Simulation summary

| Crystal | Symmetry | Functional | Remark | Result | experimental value |
|---|---|---|---|---|---|
| elpasolite K₂NaCrF₆ | - | r2SCAN+U | - | largest local moment 2.40 μ_B; μ_0M 0.25 T; FM stabilisation energy against the most favourable competing order 0.0 meV per magnetic atom | - |
| rock-salt NdTe | - | PBE | - | atomic volume 32.2 Å3/atom | volume 30.50 Å³/atom (diffraction) |
| FeCrVO₇ | Pm, No. 6 | PBE | - | ρ 1.50 g/cm3; cohesive energy of the solid 5.42 eV per atom | - |
| Cs₂TeF₆ | Fm3̄m, No. 225 | r2SCAN | - | atomic volume 22.4 Å3/atom | - |
| NaFeS₂ | Cmce, No. 64 | r2SCAN | - | calculated minimum vertical gap between the valence and conduction bands 1.34 eV | - |
| Ca₂Zr₃O₈ | Pm, No. 6 | r2SCAN, of the electrons alone, at long wavelengths | - | RI 2.078; refractive index anisotropy (Δn) 0.032 | - |
| Mg₃Cd₃Se₂S₄ | P4̄m2, No. 115 | HSE06 | - | calculated minimum vertical gap between the valence and conduction bands 2.35 eV | - |
| HfVW | Imma, No. 74 | PBE | - | rigidity modulus 54.9 GPa; Young modulus 150 GPa | - |
| Ba₂LaCu₂TaO₈ | P4/mmm, No. 123 | r2SCAN | - | heat of formation -2.65 eV per atom | - |
| InCl | Pnma | r2SCAN+rVV10 | - | calculated bandgap 1.38 eV | - |
| RbHgI₃ | P1̄, No. 2 | HSE06 | - | calculated minimum vertical gap between the valence and conduction bands 3.25 eV | - |
| LaRe₄As₁₂ | Im3̄, No. 204 | r2SCAN | - | heat of formation -0.21 eV per atom | - |
| RbBr₇ | R3̄m, No. 166 | HSE06 | - | calculated minimum vertical gap between the valence and conduction bands 2.17 eV | - |
| Fe₂RuH₆ | I4/mmm, No. 139 | r2SCAN | - | magnetic moment 0.00 μ_B/atom | - |
| TiNb₂O₃ | P4/mmm, No. 123 | r2SCAN+U | - | heat of formation -2.40 eV per atom | - |
| KScSe₂ | R3̄m, No. 166 | PBE | - | ρ 3.79 g/cm3; cohesive energy of the solid 4.18 eV per atom | - |
| OsGeP₄ | C2/c, No. 15 | r2SCAN | - | atomic volume 16.3 Å3/atom | - |
| ReMn3B4 | Pm | r2SCAN | - | largest local moment 2.61 μ_B; μ_0M 1.26 T; magnitude of the spin polarization at the Fermi level 10 %; FM stabilisation energy against the most favourable competing order 73.6 meV per magnetic atom | - |
| Sr₂Pb₂CuFeO₆ | Pnc2, No. 30 | r2SCAN+U | - | atomic volume 15.5 Å3/atom | volume 15.34 Å³/atom (diffraction) |
| URuGe | Pnma | r2SCAN | the magnetic order is undecided | largest local moment 1.72 μ_B; μ_0M 0.41 T; magnitude of the spin polarization at the Fermi level 66 %; FM stabilisation energy against the most favourable competing order 0.0 meV per magnetic atom | - |
| spinel Mn₂CrO₄ | Fd3̄m, No. 227 | r2SCAN | the magnetic order is undecided | magnetic moment 0.29 μ_B/atom | Mn2CrO4 (spinel): saturation moment per atom 0.154 μB |
| Er₃NiAl₃Si₂ | P6̄2m, No. 189 | r2SCAN | - | atomic volume 18.2 Å3/atom | - |
| Y₂Ir₃Si₅ | Cmc2₁, No. 36 | r2SCAN | - | ρ 9.04 g/cm3; ΔE vs. competing phases 154 meV atom⁻¹; cohesive energy of the solid 6.19 eV per atom; total DOS at the Fermi energy 0.33 per eV per atom | - |
| Tl₃SrBr₅ | P4₁, No. 76 | HSE06 | - | calculated minimum vertical gap between the valence and conduction bands 3.92 eV; calculated SOC-corrected band gap 3.67 eV | - |
| UNiSi | Pnma, No. 62 | r2SCAN | - | heat of formation -0.55 eV per atom | - |
| Mn₂Ni₂SnAs | I4̄2d, No. 122 | r2SCAN | - | magnetic moment 1.24 μ_B/atom | - |
| Sc₂VIr₅B₂ | P4/mbm, No. 127 | r2SCAN | - | largest local moment 1.16 μ_B; μ_0M 0.00 T; magnitude of the spin polarization at the Fermi level 0.0 %; FM stabilisation energy against the most favourable competing order -8 meV per magnetic atom | - |
| CaGa2As2 | R-3m | r2SCAN | - | ρ 4.77 g/cm3; ΔE vs. competing phases -25 meV atom⁻¹; cohesive energy of the solid 3.48 eV per atom | CaGa2As2 (trigonal): density 4.793 g/cm³ (200 K, calculated from X-ray cell) |
| Rb₄BiAs₃ | C222₁, No. 20 | HSE06 | - | calculated minimum vertical gap between the valence and conduction bands 1.21 eV | - |
| Cs2NiPdCl6 | Fm-3m | r2SCAN+U+rVV10 | - | largest local moment 1.55 μ_B; μ_0M 0.00 T | - |
| Lu5Re2O12 | C2/m | PBEsol | - | atomic volume 12.3 Å3/atom | - |
| CsCu₃Se₂ | C2, No. 5 | HSE06 | - | heat of formation -0.55 eV per atom | - |